Computed values

Y(SeO4)F [C2/m, no. 12]; r2SCAN meta-GGA; distance to the next valence band: 0.02 eV
Ni5Zn2 [Cccm, no. 66]; r2SCAN meta-GGA; plasma frequency: 3.48 eV; rms Fermi velocity: 2.49 ×10⁵ m/s; resistivity times mean free path: 13.2 ×10⁻¹⁶ Ω m²; lowest plasma frequency: 3.27 eV; highest plasma frequency: 3.63 eV; resistivity times mean free path along best axis: 11.6 ×10⁻¹⁶ Ω m²
Nb2Co2Zn [P4/mbm, no. 127]; r2SCAN meta-GGA; wavelength (dip in reflectance): 740 nm; reflectance (dip in reflectance): 55 %
MgCo3P8O24 [C2]; r²SCAN+U; field gradient Vzz (Mg): 0.60 ×10²¹ V/m²; field gradient's asymmetry (Mg): 0.33; quadrupole coupling size (Mg): 2.91 MHz; highest NQR line (Mg): 0.856 MHz
LiPbYCl6 [P-31c, no. 163]; r²SCAN+rVV10 shifted to the HSE06 gap; refractive index at 589 nm (across c): 1.92; refractive index at 589 nm (along c): 1.91
ZrMnNi [Amm2]; r2SCAN meta-GGA; volume: 15.2 Å³ per atom
La2CuAl3 [P6_3/mmc, no. 194]; r2SCAN meta-GGA; interband ε2 (0.5 eV): 69; interband ε2 (0.75 eV): 62; interband ε2 (1 eV): 43; interband ε2 (1.25 eV): 31; interband ε2 (1.5 eV): 29; interband ε2 (2 eV): 29
B2 MgO; HSE06 hybrid DFT; calculated least direct gap: 5.29 eV; calculated band gap with spin-orbit coupling: 4.19 eV; vs measured: MgO (Fm-3m): band gap 7.7 eV (approximate)
YCu2Al [R-3m, no. 166]; r2SCAN meta-GGA; electrons per atom (filled shells, Y 4d): 2.2; band centre from the Fermi level (filled shells, Y 4d): -2.38 eV; electrons per atom (filled shells, Cu 3d): 9.7; band centre from the Fermi level (filled shells, Cu 3d): -3.54 eV; electrons per atom (filled shells, Al 3p): 2.8; band centre from the Fermi level (filled shells, Al 3p): -2.77 eV
Mg3SeS2 [Cc, no. 9]; r2SCAN meta-GGA; gap slope with pressure: 89.2 meV/GPa; calculated gap slope with log volume: -5.02 eV; calculated least direct gap slope with log volume: -5.02 eV; hydrostatic bulk modulus: 56.3 GPa
NaTiVCl6 [C2/c]; r²SCAN+U; calculated band gap: 1.24 eV
FeGeOTe [P2_12_12_1, no. 19]; r2SCAN meta-GGA; energy above hull: 229 meV/atom; cohesive energy: 3.94 eV/atom; density: 5.46 g/cm³; formation energy with spin-orbit coupling: -0.525 eV/atom
K3CmSb2O6 [P-3m1, no. 164]; r2SCAN meta-GGA; mean Bader basin volume (K): 19.8 Å³; mean Bader basin volume (Cm): 17.2 Å³; mean Bader basin volume (Sb): 26.7 Å³; mean Bader basin volume (O): 17.2 Å³
Pd3PtIn4 [R-3m, no. 166]; r2SCAN meta-GGA; elastic constant (C11): 200 GPa; elastic constant (C12): 117 GPa; elastic constant (C13): 102 GPa; elastic constant (C33): 206 GPa; elastic constant (C44): 27.2 GPa; elastic constant (C14): -18.3 GPa
Ge(PO4)(OH) [P2_1/c, no. 14]; r2SCAN meta-GGA; mean Bader charge (Ge): 2.70 e; mean Bader charge (H): 0.65 e; mean Bader charge (P): 3.92 e; mean Bader charge (O): -1.45 e
Rb2U3Se8 [C2/m, no. 12]; r²SCAN+rVV10; electron mass (along b): 0.26 m_e
TiNi2Pt8 [C2/m]; r2SCAN meta-GGA; states at the Fermi level per eV per atom of its element (Ti 3d): 0.59; states at the Fermi level per eV per atom of its element (Ni 3d): 1.36; states at the Fermi level per eV per atom of its element (Pt 5d): 0.71
BaB2H6 [R3m, no. 160]; r²SCAN+rVV10; hole mass (in the ab plane): 7.8 m_e; hole mass (along c): 0.56 m_e
Mg2Ni2Al [Immm, no. 71]; r2SCAN meta-GGA; elastic constant (C44): 31.6 GPa; elastic constant (C55): 48.6 GPa; elastic constant (C66): 57.0 GPa
Y4Ta2Al3C3 [C2/c, no. 15]; r2SCAN meta-GGA; volume: 18.5 Å³ per atom
NiSeS [P3m1, no. 156]; r²SCAN+rVV10; states at the Fermi level: 0.42 per eV per atom
Cs2ThI2Br4 [I4/mmm]; r²SCAN+rVV10; hole mass (in the ab plane): 2.2 m_e; hole mass (along c): 0.89 m_e
SrPd4P2 [P4_2/mnm, no. 136]; r2SCAN meta-GGA; formation energy: -0.76 eV per atom
KAgAlF6 [C2]; r2SCAN meta-GGA; magnetic moment: 0.11 μB per atom
Th2CoB10 [Pbam]; r2SCAN meta-GGA; nearest neighbours (B–B): 1.67 Å; nearest neighbours (Co–B): 2.10 Å; nearest neighbours (Th–B): 2.87 Å
Ca3Ga2Si3O12 garnet; r2SCAN meta-GGA; shear modulus: 93.6 GPa; Young's modulus: 236 GPa; Poisson ratio: 0.26; density: 4.14 g/cm³; hydrostatic bulk modulus: 164 GPa; universal anisotropy index: 0.02
ScTaGa [P4/nmm, no. 129]; r2SCAN meta-GGA; nearest neighbours (Ta–Ta): 2.78 Å; nearest neighbours (Ta–Ga): 2.81 Å; nearest neighbours (Sc–Ga): 2.83 Å
Sc4Si2N [I4/mmm, no. 139]; r2SCAN meta-GGA; bulk modulus: 108 GPa
Ba4Bi3F17 [P1, no. 1]; r2SCAN meta-GGA; bulk over shear modulus: 2.32; longitudinal sound speed: 4.11 km/s; transverse sound speed: 2.15 km/s; mean sound speed: 2.41 km/s; Debye temperature: 286 K; minimum lattice thermal conductivity: 0.74 W/(m K)
Y8Sn5Bi [I-4, no. 82], 119Sn Mössbauer spectrum; r2SCAN meta-GGA; mean isomer shift against CaSnO3 or SnO2: 1.81 mm/s
Ba2Sr5 [C2/m, no. 12]; r2SCAN meta-GGA; nearest neighbours (Sr–Sr): 4.18 Å; nearest neighbours (Ba–Sr): 4.22 Å
half-Heusler ScNiSb; HSE06 hybrid DFT; calculated band gap: 0.39 eV; vs measured: band gap 0.38 eV (Arrhenius fit of resistivity)